- SnSi6C7 (R3m): PBEsol directionally averaged hole effective mass (harmonic mean) 0.610 mₑ, GH 159.8 GPa, E_Hill 380.3 GPa, stiffness matrix element C11 438.0 GPa, stiffness matrix element C12 106.4 GPa
- Sc2Se3 (scandium selenide) (P2_1/m): PET-OMat-S (machine-learned potential) atomic volume 25.1 Å3/atom
- Sr4Zn (Pm-3m): PET-OMat-S (machine-learned potential) atomic volume 49.3 Å3/atom
- Ba2MnH7 (barium manganese hydride) (Cm): HSE06 (remark: without LO-TO splitting) top zone-centre optical mode 1913 cm⁻¹
- Ge5Si3 (Pm), +3.6% biaxial strain in the (001) plane: Tersoff (force field) E_strain 29.99 meV/atom, average of the two in-plane principal stresses (tension taken as positive) 5.844 GPa
- YSc4GaN6 (P-3m1), on the lattice of YSc4InN6: HSE06 computed bandgap energy 1.29 eV
- CdHg4Te5 (cadmium mercury telluride) (I-4m2): r²SCAN (remark: doubtful: two programs disagree under PBEsol) orientation-averaged phonon thermal conductivity at 300 K 0.771 W/m·K, κL perpendicular to c at 300 K 0.812 W/m·K, isotropic average of the lattice thermal conductivity tensor at 300 K in the absence of isotopic disorder 0.772 W/m·K
- LaZnInGa2 (Imm2): PBEsol speed of sound (longitudinal, polycrystalline) 4.092 km s⁻¹, transverse acoustic velocity vT in polycrystalline form 2.243 km s⁻¹, Debye temperature ΘD from the average sound velocity 270.3 K
- Ti-Rh compound TiRh3 (Pm-3m), uniaxial strain ∥ [001]: +3%: PBEsol atomic volume 13.9 Å3/atom [experiment: unstrained TiRh3 (Pm-3m): volume = 13.96 Å³/atom (diffraction)]
- Mo3SSe4Te (Cm), (100)-plane biaxial strain: -3.6%, cell clamped out of plane: r2SCAN+D3(BJ) (remark: without LO-TO splitting) top zone-centre optical mode 415 cm⁻¹
- Nb-Zn-Pt compound Nb3ZnPt4 (I4/mmm): r²SCAN heat of formation -0.56 eV/atom
- Sc2SSe2 (Immm), biaxially strained by -1.5% in the (001) plane: PBEsol on HSE06 bands with spin–orbit coupling one-third of the trace of the electron mobility tensor at 300 K 99.45 cm2/V·s, average electron mobility in the strained plane at 300 K 99.72 cm2/V·s, mobility of electrons along the normal to the strained plane at T = 300 K 98.92 cm2/V·s, orientation-averaged mobility of holes at 300 K 167.8 cm2/V·s, ⟨μh⟩ in the strained plane (300 K) 202.6 cm2/V·s, component of the hole mobility tensor normal to the strained plane at 300 K 98.35 cm2/V·s